## MnP-type FeAs (Pnma)
DFT (PBEsol) results
remark: not the ground state
volume: 13 Å³/atom
experiment: volume = 13.81 Å³/atom (diffraction)

## Mo2Se3Te (P3m1), P3m1 order with 24% unlike pairs
PBE+D3(BJ) results
volume: 21 Å³/atom

## TaAs (F-43m)
PET-OMat-S (machine-learned potential) results
volume: 24 Å³/atom

## rock salt NaBr, +3% strain applied along the [001] axis
SevenNet-0 (machine-learned potential) results
volume: 28 Å³/atom
experiment: unstrained NaBr (Fm-3m): volume = 26.65 Å³/atom (305 K, diffraction)

## AgInSn (P3m1)
SevenNet-l3i5 (machine-learned potential) results
volume: 24 Å³/atom

## rhombohedral Bi
PET-OMat-S (machine-learned potential) results
volume: 37 Å³/atom
experiment: volume = 35.38 Å³/atom (diffraction)

## trigonal AlCoAg2 (P3m1), pressurized to 2.5 GPa
EAM (force field) results
volume: 15 Å³/atom

## α-quartz SiO2
rigid-ion Morse (force field) results
volume: 13 Å³/atom
experiment: volume = 12.58 Å³/atom (diffraction)

## Pb2HfRuO6 (P4mm), at 10 GPa
SevenNet-0 (machine-learned potential) results
volume: 13 Å³/atom

## orthorhombic AlNi2As (Pmc2_1), +2% (100) biaxial strain
DFT (PBEsol) results
volume: 13 Å³/atom

## orthorhombic ZnSiO3 (Imm2), +1.2% (100) biaxial strain
DFT (PBEsol) results
volume: 9 Å³/atom
experiment: unstrained ZnSiO3 (C2/c): volume = 11.05 Å³/atom (diffraction)

## tetragonal HgNa2I4 (I-4)
PET-OMat-S (machine-learned potential) results
volume: 47 Å³/atom

## Cu (Fm-3m)
PBE+D3(BJ) results
volume: 11 Å³/atom
experiment: volume = 11.79 Å³/atom (293 K, diffraction)

## tetragonal GeBi2S2Te2 (I-4m2), pressurized to 6 GPa
r²SCAN+rVV10 results
volume: 27 Å³/atom

## VPt2Si3 (Pmc21)
DFT (PBE) results
volume: 15 Å³/atom

## B1 LiCl, +1.6% strain applied along the [001] axis
DFT (PBEsol) results
volume: 16 Å³/atom
experiment: unstrained LiCl (Fm-3m): volume = 17.00 Å³/atom (diffraction)